Within r2SCAN+SOC, A15 Nb3Rh ((001) plane strained biaxially by +1.5%, remaining dimensions unchanged) is found to have a density of states within about 0.2 eV of the Fermi level of 0.655 states/eV per atom, an energy relative to the unstrained cell of 11.85 meV/atom and a mean in-plane stress, positive in tension of 7.189 GPa. Within r2SCAN meta-GGA, Hf2WAl3 in R-3m is found to have a formation energy of -0.40 eV per atom. ZrTaV2Ge2 in P4mm was studied in MACE-MPA-0 (machine-learned potential), where its highest zone-centre vibration of the computed cell equals 298.5 cm⁻¹. Within DFT (PBEsol), HfTaF6 in Fm-3m, no. 225 (remark: doubtful: a missing or small moment may come from starting with too little spin, or none) is found to have a volume of 17.4 Å³ per atom. Within r2SCAN meta-GGA, CsInCl2 in C2/c, no. 15 (remark: without LO-TO splitting) is found to have a highest zone-center phonon frequency of 163 cm⁻¹. NbNi2 in Immm, no. 71 (+1.2% equibiaxial strain in (001)) was studied in vdW-DF-cx, where its density of states within about 0.2 eV of the Fermi level equals 0.728 states/eV per atom, its mean Fermi velocity equals 3.895 10⁵ m/s, its energy relative to the unstrained cell equals 4.517 meV/atom and its mean in-plane stress, positive in tension equals 4.608 GPa. Within HSE06 hybrid DFT, MgNi2Al in P4/mmm, no. 123 is found to have a lowest optical phonon at the zone centre (negative if imaginary) of 161.9 cm⁻¹. AlAsSiS in P3m1, no. 156 was studied in PBEsol on HSE06 bands+SOC, where its electron mobility at 300 K (mean over directions) equals 58.82 cm²/(V s), its electron mobility at 300 K (in the basal plane) equals 52.23 cm²/(V s), its electron mobility at 300 K (along c) equals 72.01 cm²/(V s), its hole mobility at 300 K (mean over directions) equals 93.11 cm²/(V s) and its hole mobility at 300 K (in the basal plane) equals 24.11 cm²/(V s). MgHgSe2 in P-4m2, no. 115 (+2.4% equibiaxial strain in (001)) was studied in PET-OMat-S (machine-learned potential), where its volume equals 29.1 Å³ per atom. Al5P2Sb3 in I-4m2 was studied in DFT (PBEsol), where its elastic constant C13 equals 48.48 GPa, its elastic constant C33 equals 93.78 GPa, its elastic constant C44 equals 42.33 GPa, its Poisson's ratio (Hill average) equals 0.276, its Vickers hardness (empirical estimate) equals 5.114 GPa and its longitudinal speed of sound in a polycrystal equals 5.455 km/s. KLa2RuO6 in C2/m, no. 12 was studied in BLYP (remark: not the ground state), where its computed band gap equals 0.50 eV. Within GAM, Zn2SeTe in P3m1, no. 156 is found to have an elastic Debye temperature of 230.2 K. Within r2SCAN50, hafnium chloronitride in Pmmn, no. 59 is found to have a computed smallest direct gap of 6.070 eV. As measured, HfNCl (R-3m) has a smallest direct gap of 4.0 eV (powder, optical spectroscopy). CoPd3Ni4 in P4/mmm was studied in TASK, where its density of states within about 0.2 eV of the Fermi level equals 1.168 states/eV per atom, its spin polarisation near the Fermi level equals -76.23 % and its largest spin moment on one atom equals 2.061 μB. Within r2SCAN meta-GGA, LaLuY2O6 in Pm, no. 6 (uniaxial ε_[100] = +1%, ε⊥ = 0) is found to have a static dielectric constant of 21.1. Within MS-B86bl, Pd9Mg2Cd in P-3m1, no. 164 is found to have a volume of 15.4 Å³ per atom.